First-principles data

formula & space group & case & functional & remark & result & measured \\
\hline
ZrAuZn & P6$_{3}$/mmc, No. 194 & - & r2SCAN meta-GGA & - & formation energy -0.54 eV per atom & - \\
ScPdAgZn & F-43m & - & HSE06 hybrid DFT & - & formation energy -0.57 eV per atom & - \\
CN$_{2}$OS$_{2}$ & P2$_{1}$2$_{1}$2$_{1}$, No. 19 & 2 GPa & rVV10 & without LO-TO splitting & highest zone-center phonon 2140 cm⁻¹ & - \\
Na$_{2}$CdCl$_{4}$ & Cmmm, No. 65 & - & HISS+SOC & - & theoretical band gap 6.03 eV & - \\
Be$_{4}$CdTe$_{5}$ & I$\bar{4}$m2, No. 119 & ε_[001] = +0.8%, uniaxial & HSE06 hybrid DFT & - & lowest optical phonon at the zone centre (negative if imaginary) 42.59 cm⁻¹ & - \\
NaLiSeO$_{4}$ & I$\bar{4}$, No. 82 & - & DFT (PBEsol) & - & bulk modulus 33 GPa & - \\
K$_{2}$TaBiO$_{6}$ & Fm$\bar{3}$m, No. 225 & - & TM & - & electron effective mass 0.27 electron masses & - \\
SrYZn & I4/mmm, No. 139 & - & r2SCAN meta-GGA & - & density 4.160 g/cm³; mean distance to the nearest neighbour 3.087 Å; lattice constant a 4.964 Å; lattice constant c 15.68 Å; mean distance from the Zn site to its 10 nearest neighbours 3.351 Å & - \\
ZnMoO$_{4}$ & P2/c, No. 13 & under biaxial strain of -4.5% in the (100) plane & DFT (PBEsol) & without LO-TO splitting & highest zone-center phonon 868 cm⁻¹ & unstrained ZnMoO4 (P2/c): highest zone-centre phonon 878 cm⁻¹ (powder, FT-Raman) \\
TiTaGaAl & Pmmm, No. 47 & - & HSE06 hybrid DFT & - & density of states within about 0.2 eV of the Fermi level 0.395 states/eV per atom; mean Fermi velocity 6.701 10⁵ m/s; shear modulus (Hill average) 81.44 GPa; Young's modulus (Hill average) 206.6 GPa; Poisson's ratio (Hill average) 0.268; longitudinal speed of sound in a polycrystal 5.515 km/s & - \\
SrAg$_{2}$O$_{2}$ & I4$_{1}$/amd, No. 141 & - & BEEF-vdW & - & formation energy -1.23 eV per atom & - \\
NaAg$_{2}$InCl$_{6}$ & R3, No. 146 & (0001)-plane biaxial strain: -4.5%, cell clamped out of plane & DFT (PBEsol) & - & energy relative to the unstrained cell 27.79 meV/atom; mean in-plane stress, positive in tension -4.617 GPa & - \\
MoNi$_{2}$Al & P6$_{3}$/mmc, No. 194 & - & r2SCAN meta-GGA & - & density of states within about 0.2 eV of the Fermi level 0.874 states/eV per atom & - \\
AlNiF6 & R-3 & - & DFT (PBEsol) & doubtful: two programs disagree under PBEsol & volume 11.1 Å³ per atom & - \\
BaSrSnTe$_{3}$ & C2/m, No. 12 & - & DFT (PBEsol) & - & density 5.499 g/cm³; mean distance to the nearest neighbour 3.224 Å; lattice constant a 24.27 Å; lattice constant b 4.680 Å; lattice constant c 8.189 Å; β of the conventional cell 109.4 ° & - \\
Ga$_{4}$B$_{2}$As$_{3}$Sb$_{3}$ & P3m1, No. 156 & (0001)-plane biaxial strain: +1.5%, cell clamped out of plane & r2SCAN meta-GGA & without LO-TO splitting & highest zone-center phonon 625 cm⁻¹ & - \\
Ga$_{2}$Al$_{2}$B$_{3}$Sb$_{7}$ & I$\bar{4}$m2, No. 119 & - & r2SCAN+D3(BJ)-ATM & - & volume 23.9 Å³ per atom & - \\
Ga$_{2}$S$_{3}$ & Pbcn, No. 60 & - & GW (G₀W₀@r2SCAN) & - & theoretical band gap 1.67 eV & Ga2S3 (monoclinic, Cc): band gap 3.05 eV (single crystal, 300 K, thermoreflectance) \\
K$_{2}$NaSbS$_{2}$Se$_{2}$ & Fmm2, No. 42 & - & DFT (PBEsol) & - & formation energy -0.83 eV per atom & - \\
SnSi$_{4}$GeC$_{4}$ & Cm, No. 8 & - & DFT (PBEsol) & - & lowest optical phonon at the zone centre (negative if imaginary) 102.9 cm⁻¹ & - \\
HfRhCuZn & I$\bar{4}$m2, No. 119 & - & r2SCAN meta-GGA & - & density 11.49 g/cm³; mean distance to the nearest neighbour 2.735 Å; lattice constant a 3.970 Å; lattice constant c 7.524 Å; mean distance from the Cu site to its 12 nearest neighbours 2.759 Å & - \\
Al2PSb & Pmc21 & -0.5% biaxial strain in the (001) plane & DFT (PBEsol) & without LO-TO splitting & highest zone-center phonon 424 cm⁻¹ & - \\
Cd2SeS & P3m1 & 1 + 1 superlattice & DFT-LDA & - & theoretical band gap 0.50 eV & - \\
CaPt$_{2}$BP & I4mm, No. 107 & - & HSE06 hybrid DFT & - & volume 14.7 Å³ per atom & - \\
ScHfRu$_{2}$ & Immm, No. 71 & - & r2SCAN meta-GGA & - & theoretical band gap 0.00 eV & - \\
VPt3 & Pm-3m & +3% uniaxial strain along [001], other dimensions held & MEAM (force field) & - & lowest optical phonon at the zone centre (negative if imaginary) 110.5 cm⁻¹ & - \\
Na2Pd3Se4 & Fmmm & - & rMS-RPBEl & - & formation energy -0.58 eV per atom & - \\
CdPb$_{3}$SeTe$_{3}$ & R3m, No. 160 & - & DFT (PBEsol) & - & volume 30.4 Å³ per atom & - \\
AgCuAl$_{2}$ & P6$_{3}$mc, No. 186 & - & LAK & - & theoretical band gap 0.00 eV & - \\
CsK$_{4}$Cl$_{5}$ & Immm, No. 71 & lattice parameters set to CsRb$_{4}$Cl$_{5}$ values & r2SCAN meta-GGA & - & mean distance to the nearest neighbour 3.261 Å; mean distance from the K site to its 6 nearest neighbours 3.319 Å & - \\
Cd2Fe3Si & R-3m & +1.6% biaxial strain in the (0001) plane & PBEsol+DMFT & - & largest lasting moment of a d shell in the paramagnet 1.963 μB; largest instantaneous moment of a d shell 2.368 μB; mass enhancement of the quasiparticles 5.320 & - \\
In$_{3}$Al$_{2}$NAs$_{4}$ & R3m, No. 160 & - & PET-MAD-S 1.6 (machine-learned potential) & without LO-TO splitting & highest zone-center phonon 517 cm⁻¹ & - \\